Computed values

| crystal | symmetry | case | method | remark | result | observed |
|---|---|---|---|---|---|---|
| C2 Hg1 N2 Se2 | #12 | at 2 GPa | SevenNet-0+D3(BJ) (machine-learned potential) | doubtful: it relaxed to a cell whose proportions differ from the given one's by over 8% | cell volume per atom 18.7 Å3/atom | - |
| Cr1 Pt2 Zn1 | #123 | - | HSE06 hybrid DFT | - | ΔH$_f$ -0.59 eV/atom | - |
| Zn4S2SeTe | P3m1 | - | Stillinger-Weber (force field) | - | frequency of the lowest Γ-point optical mode (negative values denote imaginary frequencies) 55.70 cm-1 | - |
| δ-AuSn | #194 | - | WC+SOC | - | density of states within about 0.2 eV of the Fermi energy 0.336 states/eV per atom; average Fermi velocity 11.06 10⁵ m/s | - |
| B1 Fe5 Ge2 | #140 | +3% biaxial strain in the (100) plane, other dimensions held | r2SCAN meta-GGA | - | density of states within about 0.4 eV of the Fermi energy 0.619 states/eV per atom; spin polarization around the Fermi energy -45.04 %; maximum site-projected spin moment 2.657 μ_B; strain energy per atom 17.56 meV/atom; average in-plane normal stress (+ tensile, − compressive) 7.978 GPa | - |
| CHP$_5$O$_3$ | #9 | - | SevenNet-0+D3(BJ) (machine-learned potential) | doubtful: it relaxed to a cell whose proportions differ from the given one's by over 8% | frequency of the lowest Γ-point optical mode (negative values denote imaginary frequencies) 63.04 cm-1 | - |
| Au1 N2 Nb1 | #166 | - | PET-OMAD-S (machine-learned potential) | - | elastic constant C$_{44}$ 21.54 GPa; Poisson's ratio (Hill) 0.375 | - |
| MnIr2Sn | Fm-3m | on the lattice of MnIr2Ga | MS-PBEl | - | magnetic moment per atom 1.22 μ_B/atom | - |
| Cr1 Pd9 Sc2 | #123 | - | WC | - | magnetic moment per atom 0.20 μ_B/atom | - |
| Ag4 In1 Sb1 Sn2 | #25 | - | PET-OMat-S (machine-learned potential) | - | frequency of the lowest Γ-point optical mode (negative values denote imaginary frequencies) 25.59 cm-1 | - |
| Cr3 Sn1 | #223 | on the lattice of Cr3Al | WC | - | density of states within about 0.2 eV of the Fermi energy 0.801 states/eV per atom; maximum site-projected spin moment 0.000 μ_B | - |
| Al2 Pd1 Pt3 Y2 | #156 | -1.5% uniaxial strain along [0001], other dimensions held | r2SCAN meta-GGA | - | density of states within about 0.2 eV of the Fermi energy 0.508 states/eV per atom; strain energy per atom 2.343 meV/atom; axial stress under uniaxial loading (tensile positive) -2.732 GPa | - |
| Fe3 Pd1 | #59 | - | EAM (force field) | - | arithmetic mean of the Voigt and Reuss shear moduli 39.68 GPa; E$_{Hill}$ 108.8 GPa; Poisson's ratio (Hill) 0.371; speed of sound (longitudinal, polycrystalline) 4.628 km s⁻¹; shear sound speed (polycrystalline) 2.098 km s⁻¹; Debye temperature from elastic constants 302.5 K | - |
| CaTa7O9 | P4/mmm | on the lattice of BaTa7O9 | r2SCAN meta-GGA | - | bulk modulus B 211 GPa | - |
| C5 Hf2 Si3 | #119 | - | MACE-MPA-0 (machine-learned potential) | - | cell volume per atom 12.5 Å3/atom | - |
| aluminium vanadate | #63 | - | r2SCAN meta-GGA | - | cell volume per atom 10.8 Å3/atom | - |
| LaNiNb2O7F | P4/mmm | - | DFT (PBEsol) | - | maximum site-projected spin moment 1.591 μ_B | - |
| KTO | #148 | - | SevenNet-0+D3(BJ) (machine-learned potential) | - | cell volume per atom 15.3 Å3/atom | KTaO3 (Pm-3m): volume 12.69 Å³/atom (298 K, diffraction) |
| Mo2 Ni7 | #12 | - | SevenNet-l3i5 (machine-learned potential) | - | bulk modulus B 205 GPa | - |
| Ge5 Ni2 Pt3 Ti5 | #5 | - | DFT (PBEsol) | - | cell volume per atom 16.2 Å3/atom | - |
| Au1 Co2 In3 Ni4 | #6 | +1.5% biaxial strain in the (001) plane | SevenNet-l3i5 (machine-learned potential) | - | strain energy per atom 2.766 meV/atom; average in-plane normal stress (+ tensile, − compressive) 1.827 GPa | - |
| tantalum diselenide | #42 | +2% biaxial strain in the (010) plane | r2SCAN+D3(BJ) | - | density of states within about 0.2 eV of the Fermi energy 0.809 states/eV per atom; average Fermi velocity 2.596 10⁵ m/s; strain energy per atom 12.00 meV/atom; average in-plane normal stress (+ tensile, − compressive) 4.137 GPa | - |
| Pd4 W1 | #87 | - | RPA@r2SCAN | doubtful: it includes the strain energy of another functional's geometry | ΔH$_f$ -0.10 eV/atom | - |
| CoCu3 | Pm-3m | spins parallel | r2SCAN meta-GGA | doubtful | cell volume per atom 11.6 Å3/atom | - |